Compound, Space group, System, Functional, Remark, Result, expt.
Ti6Fe4AlIn, I4/mmm, -, PBEsol+DMFT, -, maximum dynamically screened moment of a d shell in the paramagnetic state 0.169 Bohr magnetons; largest instantaneous d-electron local moment 1.686 Bohr magnetons; quasiparticle mass renormalisation 1.233, -
GaAl5N4P2, P3m1, "neutral Al monovacancy (site 1 of 5), 36-atom host supercell", M05, "doubtful: the moment doesn't fit the electron count, so bands are partly filled on this k-mesh", calculated largest spacing between adjacent energy levels near the Fermi level 0.309 eV; calculated E_LUMO − E_HOMO 0.000 eV; net spin magnetization integrated over the cell 1.667 Bohr magnetons; max. atomic spin moment ms 0.309 Bohr magnetons, -
(110) HfTi3C2N2 surface, P4mm, thickness t = 6.5 Å, vdW-DF-C09, doubtful: it includes the strain energy of another functional's geometry, surface energy σ 1.90 J/m², -
La2Au4GaSi3, C222, -, DFT-r2SCAN, -, density of states within about 0.4 eV of the Fermi energy 0.344 states/eV per atom, -
Mo3S2Se4, -, 2D form, EV93, doubtful, ionisation energy 4.87 eV, -
Cs2LiCoC6N6, Fm-3m, "neutral N monovacancy, 32-atom host supercell", DFT-r2SCAN, -, average outward displacement of the defect's nearest neighbors -0.020 Å; displacement d_max of the most displaced host atom 0.115 Å, -
TaPt3Se6Te2, P3m1, -, mBEEF, -, density of states within about 0.4 eV of the Fermi energy 0.334 states/eV per atom, -
Ba2Lu2O5, P4/mmm, "N substituting for O (6-fold site), 1 in 20", DFT-r2SCAN, -, unit cell dimension a 4.304 Å; lattice parameter c 8.372 Å; average distance from the dopant site to its 2 nearest neighbors 2.105 Å; relative change in volume per atom 0.376 %, -
chalcopyrite silver aluminium selenide, -, -, DD-r2SCANH, -, calculated largest spacing between adjacent energy levels near the Fermi level 2.775 eV; calculated E_LUMO − E_HOMO 2.775 eV, band gap 2.55 eV (chalcopyrite)
Ag3Cu, P-6m2, "Zn on the Cu site, 1/9 substitution", DFT-PBEsol, -, density of states within about 0.4 eV of the Fermi energy 0.308 states/eV per atom, -
Mo2SeTe3, Cm, "2D form, 2L", DFT-HSE06, -, calculated bandgap 1.29 eV, -
(101) Rh4PtGa5 surface, P4/mmm, thickness t = 8.6 Å, DFT-HSE06, -, density of states within about 0.2 eV of the Fermi energy 0.269 states/eV per atom, -
Ga2AlAs3, P3m1, "neutral Al on the As site (site 5 of 6), 36-atom supercell, referenced to the pure elements", DFT-PBEsol, doubtful, defect formation energy 2.44 eV, -
La3Bi2Se, P-3m1, -, DFT-PBEsol, -, elastic stiffness c33 81.52 GPa; elastic stiffness c44 51.03 GPa; polycrystalline Poisson's ratio ν (Hill average) 0.274; isotropic aggregate VP 3.611 km/s; transverse acoustic velocity vT in polycrystalline form 2.015 km/s; ΘD (elastic) 209.4 K, -
ScIrCoB2, I-4m2, "neutral Sc vacancy, 25-atom cell, from the pure elements", DFT-PBEsol, -, defect formation energy 4.56 eV, -
(100) Sr5Se4Te surface, I4/m, thickness t = 9.9 Å, DFT-PBEsol, -, EA 2.43 eV, -
(001) Pd4Au surface, Immm, thickness t = 13.9 Å, DFT-r2SCAN, -, surface energy σ 1.86 J/m², -
MoReS3Se, P2/m, -, v2-sregTM, -, density of states within about 0.4 eV of the Fermi energy 0.431 states/eV per atom, -
Zn2SSe, Pmn21, -, DFT-HSE06, -, heat of formation -0.90 eV/atom, -
InGa2Te2Se, Cm, "2D form, 2L", PBEsol+D3, -, EA 3.92 eV, -
Nb14WZn, P4/mmm, "neutral W on the Nb site (site 1 of 5), 32-atom host supercell", DFT-r2SCAN, -, average outward displacement of the defect's nearest neighbors -0.026 Å; displacement d_max of the most displaced host atom 0.026 Å, -
Sc2Co2Si, C2/m, "neutral Sc vacancy, 35-atom cell, from the pure elements", DFT-r2SCAN, -, defect formation energy 3.08 eV, -
(100) Ti2NbAl5 surface, I4/mmm, thickness t = 5.9 Å, DFT-HSE06, -, calculated bandgap 0.00 eV, -
Ba3Ca, -, "(110) film, about 14 Å thick", DFT-PBEsol, -, E_vac − EF 2.49 eV, -
Nb2Rh5Pt5, C2/m, -, DFT-HSE06, -, calculated bandgap 0.00 eV, -
Ni4Au2Sn7, C2/m, -, MACE-MPA-0 (machine-learned potential), without LO-TO splitting, highest optical phonon frequency at Γ 203 cm^-1, -
RuIr2, Immm, -, DFT-r2SCAN, -, V/N 14.0 Å³/atom, -
(001) Ba5Bi2O2 surface, C2/m, thickness t = 15.5 Å, MS0, doubtful: it includes the strain energy of another functional's geometry, surface energy σ 0.43 J/m², -
(100) CaMnFeGe2 surface, I-4m2, thickness t = 7.7 Å, DFT-r2SCAN, -, net magnetization 0.94 μB per atom, -
BaPtAl2, Cmcm, -, DFT-r2SCAN, -, unit cell dimension a 4.281 Å; lattice parameter b 12.44 Å; lattice parameter c 7.351 Å, -
MgS, P42/mnm, -, DFT-r2SCAN, -, V/N 23.5 Å³/atom, MgS (Fm-3m): volume 17.61 Å³/atom (diffraction)
TiVSn2S8, C2/m, "neutral Sn interstitial, 24-atom cell, from the pure elements", DFT-HSE06, doubtful: it includes the strain energy of another functional's geometry, defect formation energy -1.23 eV, -